Calculated properties

beta-zirconium(IV) molybdate / r2SCANh / calculated band gap 4.19 eV
scandium(III) fluoride (space group #221) / DFT (r2SCAN) / formation energy -4.25 eV/atom; vs observed: formation enthalpy -1629.2 kJ/mol (298 K)
CsSrBrCl2 (space group #63) / r2SCAN+rVV10 / net magnetic moment 0.00 μB/atom
NaNO (space group #2) / r2SCANh / calculated band gap 3.62 eV
SmPt2Al3 (space group #191) / DFT-PBE / volume 18.1 Å³/atom
BaSrTiO4 (space group #63), gap: HSE06 / the Bethe-Salpeter equation (on r2SCAN's bands) / binding energy of the lowest singlet exciton by the Bethe-Salpeter equation 1.073 eV / height of the lowest singlet exciton above the lowest triplet 205.0 meV
CuRh2O4 (space group Fd-3m) / DFT-PBE / density 6.97 g/cm³ / energy above competing phases 33 meV/atom / cohesive energy 4.59 eV/atom / states at Fermi level 0.98 per eV per atom
KNa(NO3)2 (space group R3m) / r2SCANh / calculated least direct gap 4.46 eV / density 2.26 g/cm³ / energy above competing phases 26 meV/atom
ThMn2C (space group #129) / r2SCAN+rVV10 (remark: the magnetic order is undecided) / largest atomic moment 3.34 μB / magnetisation 0.00 T / size of the spin polarisation at Fermi level 0.0 % / lead of parallel spins over the best other order -315 meV per magnetic atom
rubidium tin tribromide (space group #62) / DD-RSH-CAM with spin-orbit coupling / calculated excess of the least direct gap over the band gap by DD-RSH-CAM 0.00 eV
FeBe3 (space group #194), no spin / DFT (r2SCAN) / density 4.20 g/cm³ / cohesive energy 4.04 eV/atom / states at Fermi level 0.52 per eV per atom
Ba2O(O2) (space group P4/mmm) / DFT (r2SCAN) / formation energy -2.30 eV/atom
K4Cu4AlF15 (space group #83) / DFT (r2SCAN) / density 3.76 g/cm³ / energy above competing phases 29 meV/atom / cohesive energy 4.10 eV/atom
La2Ni5C3 (space group #127) / DFT-PBE / volume 14.0 Å³/atom; vs observed: volume 13.98 Å³/atom (diffraction)
MgMn4Co2Ni3 (space group #6) / DFT (r2SCAN) / largest atomic moment 3.47 μB / magnetisation 1.72 T / size of the spin polarisation at Fermi level 77 % / lead of parallel spins over the best other order 54.1 meV per magnetic atom
Rb2P3 (space group #69) / DFT-PBE / volume 33.1 Å³/atom; vs observed: volume 31.77 Å³/atom (diffraction)
Dy2Mg2AuGe3 (space group #194) / DFT (r2SCAN) / formation energy -0.69 eV/atom
Li2SnSe2 (space group #164) / HSEsol / volume 21.5 Å³/atom
LaNi3Cu2As3 (space group Cmcm) / DFT (r2SCAN) / net magnetic moment 0.00 μB/atom
MnCu (space group #194) / DFT-PBE / net magnetic moment 0.00 μB/atom
FeRuF8 (space group #12) / r2SCAN+U / density 3.29 g/cm³ / energy above competing phases 7 meV/atom
LiCaSn (space group #187) / DFT-PBE / net magnetic moment 0.00 μB/atom
CsMnPdCl5 (space group #74) / DFT-PBE / density 2.41 g/cm³ / energy above competing phases 71 meV/atom / cohesive energy 3.03 eV/atom
calcium wolframate (space group #63) / DFT (r2SCAN) / bulk modulus 44 GPa; vs observed: CaWO4 (scheelite, I41/a): bulk modulus 76.5 GPa (single crystal, 298 K, adiabatic)